Computed values

Q: What does DD-RSH-CAM give for Al8C2S7O (Cm) (biaxially strained by +1.5% in the (010) plane, cell otherwise fixed)?
A: The calculated minimum direct band gap is 3.553 eV.

Q: What does LDA give for intermetallic Sc2FeIr (P4/mmm) (remark: doubtful: it includes the strain energy of another functional's geometry)?
A: The formation energy per atom is -0.57 eV/atom.

Task: estimate the N12 result for intermetallic Co3PdNi2 (P3m1).
Answer: total magnetic moment per atom 1.05 μB per atom

Task: estimate the PET-OMat-S (machine-learned potential) result for Zr3Ti2VCu2 (C2).
Answer: mean atomic volume 17.5 Å^3/atom

Q: What does HSE06+D3 give for C10H8ClNO2S (P-1)?
A: The mean atomic volume is 11.6 Å^3/atom.

Task: estimate the optB86b-vdW result for C5H9NO3S (P1).
Answer: calculated E_g 4.08 eV

Q: What does PBEsol+DMFT give for intermetallic Ti5In (Cmmm)?
A: The largest screened d-shell local moment in the paramagnetic phase is 0.465 μB, the max. d-shell μ_inst is 1.721 μB and the mass enhancement m*/m is 1.293.

Task: estimate the SevenNet-0 (machine-learned potential) result for tin lead silicide (Sn5Pb4Si) (Cm).
Answer: Hill shear modulus 5.61 GPa, Young's modulus (Voigt–Reuss–Hill average) 15.93 GPa, Poisson's ratio ν_H in the Hill approximation 0.420, polycrystalline longitudinal elastic wave velocity v_l 2.529 km/s, transverse elastic wave velocity in the polycrystal 0.937 km/s and elastic Debye temperature θ_D 94.43 K

Q: What does HSE06 give for pyrite-type GeN2 (Pa-3) (biaxially strained by -1% in the (001) plane)?
A: The calculated E_g is 4.01 eV.

Q: What does PET-OMAD-S (machine-learned potential) give for barium copper oxide (Ba2CuO3) (Immm) (biaxially strained by -1.6% in the (001) plane)?
A: The mean atomic volume is 16.4 Å^3/atom.

Task: estimate the PBEsol result for KCu3S2 (R-3m).
Answer: formation energy per atom -0.33 eV/atom

Task: estimate the GLLB-SC result for intermetallic Cs2AuBi (Cmcm) (biaxially strained by +3% in the (100) plane).
Answer: calculated E_g 1.87 eV

Task: estimate the r²SCAN result for Ca2CN2H2 (P-3m1).
Answer: elastic Debye temperature θ_D 411.2 K

Q: What does LDA give for intermetallic VFe (P4/nmm)?
A: The DOS near E_F (about ±0.2 eV) is 0.713 states/eV per atom, the avg. Fermi velocity v_F is 3.011 10⁵ m/s, the DOS spin polarization near E_F is 9.72 % and the highest spin moment of any atom is 1.794 μB.
As measured, VFe (Pm-3m) has an ordered moment of 0.9 μB (for Fe, ordered alloy, sublattice average, slight atomic disorder, neutron diffraction).

Q: What does TASK give for β-SnS (Cmcm) (-0.8% uniaxial strain along [010])?
A: The calculated E_g is 0.85 eV.
Measurements on unstrained SnS (orthorhombic, Pnma) find a band gap of 1.08 eV (single crystal, 300 K, indirect, optical absorption).

Task: estimate the HSE06 result for Cu2Sb-type MnAlGe (P4/nmm) (-2.25% biaxial strain in the (001) plane).
Answer: calculated E_g 0.00 eV
In experiments on unstrained MnAlGe (P4/nmm), the band gap is 0 eV (metallic, no gap).

Task: estimate the WC result for Tl2Cu2CaBa2O8 (I4/mmm) (+2.4% strain applied along the [100] axis).
Answer: DOS near E_F (about ±0.4 eV) 0.165 states/eV per atom

Q: What does DD-r²SCANH give for CS2 (Cmce) (1 GPa)?
A: The calculated E_g is 4.95 eV.

Task: estimate the r²SCAN result for Lu4SiGeS2 (Cmmm).
Answer: mass density 8.351 g/cm³, mean nearest-neighbour distance 2.774 Å, unit-cell parameter a 7.863 Å, lattice parameter b 11.11 Å, c-axis length 3.937 Å and Lu-site bond length averaged over the 6 nearest neighbours 2.780 Å

Q: What does rVV10 give for C6H2Br2N2O (P212121) (remark: doubtful)?
A: The hole conductivity effective mass (directional harmonic mean) is 6.322 m₀.

Q: What does PET-OMAD-S (machine-learned potential) give for Mg3AsCl3 (Pm)?
A: The Hill shear modulus is 7.21 GPa, the Young's modulus (Voigt–Reuss–Hill average) is 19.02 GPa, the Poisson's ratio ν_H in the Hill approximation is 0.319, the polycrystalline longitudinal elastic wave velocity v_l is 3.572 km/s, the transverse elastic wave velocity in the polycrystal is 1.842 km/s and the elastic Debye temperature θ_D is 201.3 K.

Q: What does WC give for antiperovskite Co4N (16 GPa)?
A: The calculated E_g is 0.00 eV.

Task: estimate the r²SCAN+rVV10 result for vanadium nickel phosphide (V6NiP) (P3) (remark: doubtful: it includes the strain energy of another functional's geometry).
Answer: relative energy vs. Pm-3 ordering -17.19 meV atom⁻¹

Task: estimate the MACE-MPA-0 (machine-learned potential) result for intermetallic CsLiIn4Bi2 (P3m1).
Answer: formation energy per atom -0.15 eV/atom

Task: estimate the HSE06 result for HgGe2SnS4 (Cmmm).
Answer: DOS near E_F (about ±0.2 eV) 0.078 states/eV per atom

Q: What does SevenNet-l3i5 (machine-learned potential) give for CuLaBaS2Se (Cmcm) (biaxially strained by -1.5% in the (100) plane)?
A: The mean atomic volume is 26.4 Å^3/atom.

Q: What does EAM (force field) give for Cu?
A: The Hill shear modulus is 46.16 GPa, the Young's modulus (Voigt–Reuss–Hill average) is 124.7 GPa, the elastic stiffness constant C11 is 167.4 GPa, the elastic stiffness constant C12 is 124.5 GPa, the elastic stiffness constant C44 is 76.58 GPa and the Poisson's ratio ν_H in the Hill approximation is 0.350.
Measurements on it find a shear modulus of 48 GPa (bulk), a Young's modulus of 120 GPa (293 K, soft), a C11 of 176 GPa (single crystal, 0 K), a C12 of 121 GPa (fcc, single crystal), a C44 of 75.3 GPa (fcc, single crystal, 298 K) and a Poisson's ratio of 0.343 (annealed).

Q: What does LDA give for BiOF (R-3m) (+4.5% shear strain between [1-100] and [0001])?
A: The calculated E_g is 2.91 eV.
When unstrained BiOF (P4/nmm) is measured, the band gap is 3.4 eV.

Q: What does PBEsol give for barium gallium oxide (Ba2Ga2O5) (Imma)?
A: The mean atomic volume is 14.3 Å^3/atom.

Task: estimate the PBEsol result for barium lead tantalum oxide (BaPbTa2O6) (P4/mmm).
Answer: formation energy per atom -2.57 eV/atom

Task: estimate the LDA result for TaIrCoZn (F-43m).
Answer: DOS near E_F (about ±0.2 eV) 0.699 states/eV per atom, avg. Fermi velocity v_F 2.893 10⁵ m/s, DOS spin polarization near E_F -7.22 % and highest spin moment of any atom 0.544 μB

Task: estimate the HISS result for an ultrathin sheet of gadolinium iodide (GdI3).
Answer: highest spin moment of any atom 7.035 μB